First-principles data

r²SCAN predicts that a Bi_Pd center in cubic palladium diselenide (1 out of 8) has a density of states within about 0.4 eV of the Fermi level of 0.516 states/eV per atom. HSE predicts that the (11-20) surface of rhombohedral InSnSb (space group R3m, No. 160) (4.2 Å thin film) (remark: doubtful) has a density of states within about 0.2 eV of the Fermi level of 0.355 states/eV per atom. HSE gives the (100) surface of orthorhombic InGaNSb (space group Pmn2_1, No. 31) (7.6 Å thin film) a calculated smallest direct gap of 1.492 eV. GGA-PBEsol predicts that Ru8SiGe3 (space group Pm) has a formation energy of -0.2 eV per atom. AM05 gives tetragonal BeZnS2 (space group P-4m2, No. 115) a calculated widest gap near the Fermi level of 3.056 eV and a calculated gap between filled and empty levels of 3.056 eV. SCAN gives a Hf_Ta center (site 1 of 2) in triclinic Bi4Ta2O11 (space group P-1, No. 2) (1 out of 4) (remark: doubtful: it includes the strain energy of another functional's geometry) a substitution energy of 0.0 eV. rMS-RPBEl predicts that an As_O center (site 3 of 3) in monoclinic InMoO4F (space group C2/m, No. 12) (1 out of 16) has a net spin moment of the cell of 1 μB and a largest spin moment on one atom of 0.357 μB. DD-r2SCANH predicts that Bi substituting for Se (site 1 of 2) in BeCdSe2 (space group Pna21) (1 in 16) (remark: doubtful) has a calculated widest gap near the Fermi level of 1.166 eV. r2SCAN+rVV10 gives the (010) surface of orthorhombic NiIn2 (space group Fddd, No. 70) (11.7 Å thin film) a work function of 4.1 eV. HSE predicts that the (101) surface of CuAlSe2 (space group P42/m) (12.5 Å film) has an electron affinity of 3.1 eV. r²SCAN predicts that the (100) surface of monoclinic CaAlSiN3 (calcium aluminum silicon nitride) (space group P2_1, No. 4) (4.9 Å thin film) has a calculated smallest direct gap of 2.433 eV. In experiments on bulk CaAlSiN3 (alloy, Cmc21), the band gap is 5.0 eV. GGA-PBEsol gives a H_i⁰ center in orthorhombic Ge2Si5C (space group Amm2, No. 38) (32-atom supercell) a density of states within about 0.4 eV of the Fermi level of 0.165 states/eV per atom. r²SCAN gives a Mo_Ta center in tetragonal TaRuPt2 (space group P4/mmm, No. 123) (1 out of 8) a density of states within about 0.4 eV of the Fermi level of 0.558 states/eV per atom. SevenNet-0 (machine-learned potential) predicts that tetragonal Pd5Ni2 (space group I4/mmm, No. 139) has a volume of 14 Å³ per atom. BEEF-vdW gives tetragonal Sr2Ir2GaGe (space group P4mm, No. 99) a volume of 24 Å³ per atom. r²SCAN predicts that the (10-10) surface of hexagonal YAuO2 (space group P6_3/mmc, No. 194) (12.2 Å thin film) has an ionization potential of 5.6 eV.